* rhombohedral CdHgS2 (R3m), external pressure of 3 GPa: HISS calculated energy gap 1.54 eV
* Ge3Sn3C2 (R3m): HSE03 calculated energy gap 0.00 eV
* orthorhombic InGaS3 (Cmc21), -3% strain applied along the [100] axis: PBE0-1/3 calculated energy gap 4.19 eV [experimental value: unstrained InGaS3 (P61): band gap 2.73 eV (imaging spectroscopic ellipsometry)]
* cubic Ti2MoPt (Fm-3m): LAK calculated energy gap 0.00 eV